First-principles data

Cd2Zn3S3Se2 (space group R3m) was studied in Stillinger-Weber (force field), where its volume per atom equals 23.0 Å³/atom.

TiRuP (space group P-62m) was studied in PET-OMat-S (machine-learned potential), where its volume per atom equals 13.8 Å³/atom.

Within PET-OMat-S (machine-learned potential), Fe3Ni5Zn2 (space group P4/mmm) (ε_biax = -0.75% in the (001) plane) is found to have a volume per atom of 11.5 Å³/atom.

Measurements on unstrained ScAlO3 (Pnma) find a volume of 9.30 Å³/atom (diffraction). ScAlO3 (space group C2/m) (ε_biax = +0.8% in the (001) plane) was studied in MACE-MPA-0 (machine-learned potential), where its volume per atom equals 11.7 Å³/atom.

GaAlP2 (space group P3m1) was studied in GFN1-xTB (tight binding), where its volume per atom equals 21.9 Å³/atom.

Within PBE, half-Heusler ScPtSb (space group F-43m) is found to have a volume per atom of 21.7 Å³/atom.

Within PBEsol, ZrTi5N6 (space group C2/m) (uniaxial strain ∥ [010]: -1.2%) is found to have a volume per atom of 9.7 Å³/atom.

As measured, NaMnF3 (Pnma) has a volume of 12.76 Å³/atom (diffraction). NaMnF3 (space group Pm-3m) was studied in PBEsol, where its volume per atom equals 13.9 Å³/atom.

Cd2HgSTe2 (space group Imm2) (-0.8% uniaxial strain along [001]) was studied in r²SCAN, where its volume per atom equals 31.9 Å³/atom.

Within r²SCAN, Mg6Sb3As (space group R-3m) (at 2 GPa) is found to have a volume per atom of 26.3 Å³/atom.

Within PBE, HFeSe2 (space group Pnnm) is found to have a volume per atom of 14.3 Å³/atom.

Experimentally, unstrained Nb (Im-3m) has a volume of 17.98 Å³/atom (diffraction). Within PET-OMAD-S (machine-learned potential), Nb (space group Im-3m) (ε_biax = -0.75% in the (001) plane) is found to have a volume per atom of 17.4 Å³/atom.